First-principles data

cubic BaZrO3 in Pm-3m, at 8 GPa, started as Amm2
functional: WC
enthalpy relative to the Pm-3m structure: 0.00 meV/atom

1T-SnSe2 in P-3m1
functional: GW (G₀W₀@PBE)
calculated smallest direct gap: 1.392 eV
experiment: smallest direct gap = 1.62 eV (optical measurement)